DFT results

According to DFT-PBEsol, a free-standing 2D crystal of CrCl3 (with the lattice vectors of CrBr3) has a mean distance to the nearest neighbour of 2.365 Å, a height between the outermost atoms of 2.555 Å and a mean distance from the Cl site to its 2 nearest neighbours of 2.365 Å.
According to DFT-PBEsol, B2 TiCu [Pm-3m] (started as CsCl type) has a density of states within about 0.2 eV of the Fermi level of 1.917 states/eV per atom and a mean Fermi velocity of 1.922 10⁵ m/s.
According to PBE+U, Ni2CuAgO4 [P63/mmc, #194] has a volume of 11.5 Å³/atom.
At the GFN1-xTB (tight binding) level, zinc-blende GaP [F-43m] (at 4 GPa) shows a shear modulus (Hill average) of 41.88 GPa, a Young's modulus (Hill average) of 108.4 GPa, an elastic constant C11 of 125.2 GPa, an elastic constant C12 of 69.39 GPa and an elastic constant C44 of 54.96 GPa. Measurements on GaP (F-43m) at ambient pressure find a shear modulus of 56 GPa (polycrystal, 298 K) and a Young's modulus of 142 GPa. Measurements on GaP (cubic, F-43m) at ambient pressure find a C11 of 142 GPa (single crystal, 298 K) and a C12 of 62 GPa. Measurements on GaP (zincblende, F-43m) at ambient pressure find a C44 of 71.6 GPa.
At the DFT-PBE level, HfSiC2 [P63mc, #186] shows a mean electron effective mass of 0.52 m_e.
At the DFT-PBEsol level, Cd2STe [R3m, #160] (+1% axial strain in the [1-100] direction) shows a mean transverse strain of -0.353 %.
At the rev-vdW-DF2 level, Cd7SnS2Se6 [P4mm, #99] shows a formation energy of -0.52 eV/atom.
According to Tersoff (force field), Ge3Si5 [Amm2] has a volume of 21.0 Å³/atom.
At the GW (G0W0 from PBE) level, TiO2 [P42/nmc, #137] (with the lattice vectors of ZrO2) shows a calculated smallest direct gap of 3.159 eV. When unstrained TiO2 (anatase, I41/amd) is measured, the smallest direct gap is 3.98 eV (experiment quoted from earlier work).
According to DFT-PBE, BaO2 [I4/mmm, #139] (with the lattice vectors of SrO2) has a Poisson's ratio (Hill average) of 0.353.
At the DFT-PBEsol level, a sheet of ZrSnSe4 (-1.5% biaxial strain in its plane) shows a work function of 5.82 eV.
At the PET-OMat-S+D3(BJ) (machine-learned potential) level, HfSSe [P2/m, #10] (biaxially strained by +0.75% in the (100) plane) shows a volume of 23.3 Å³/atom.
According to DFT-PBEsol, ZnCa2Ge3H2 [Pm, #6] has a density of states within about 0.2 eV of the Fermi level of 0.036 states/eV per atom.
According to DFT-r2SCAN, SrFeO2 [P4/mmm] (+2.4% biaxial strain in the (001) plane) has a calculated band gap of 0.00 eV.
According to DFT-PBE, Co4Ca3Li8 [Fm-3m, #225] has a net magnetic moment of 0.28 μB/atom.
According to DFT-PBEsol, BiAuSSe [R3m, #160] (at 3 gigapascals) has a volume of 27.8 Å³/atom.
According to SevenNet-l3i5+D3(BJ) (machine-learned potential), SnMgO2 [P4/nmm, #129] has a volume of 14.7 Å³/atom.
At the DFT-PBE level, B8N7P [Cm] (-0.8% uniaxial strain along [100]) shows an energy relative to the unstrained cell of 1.098 meV/atom and a uniaxial stress, positive in tension of -6.298 GPa.
At the PET-OMat-S (machine-learned potential) level, ZrSSe [R3m, #160] shows a bulk modulus of 40 GPa.
According to DFT-PBE, Nb2ScYO8 [P1, #1] (-0.5% axial strain in the [010] direction) has a calculated smallest direct gap of 2.963 eV.
At the DFT-r2SCAN level, WAs [P63mc, #186] shows a calculated band gap of 0.00 eV.
At the DFT-PBE level, Bi2AlIn [Amm2, #38] shows a density of states within about 0.2 eV of the Fermi level of 0.361 states/eV per atom and a mean Fermi velocity of 9.658 10⁵ m/s.
According to DFT-PBEsol, Ti2Ba3O7 [Fmm2, #42] (under biaxial strain of +2% in the (001) plane, other dimensions fixed) has a mean electron effective mass of 1.16 m_e.
According to DFT-r2SCAN, CoCuKF5 [Imma, #74] has a largest spin moment on one atom of 2.890 μB.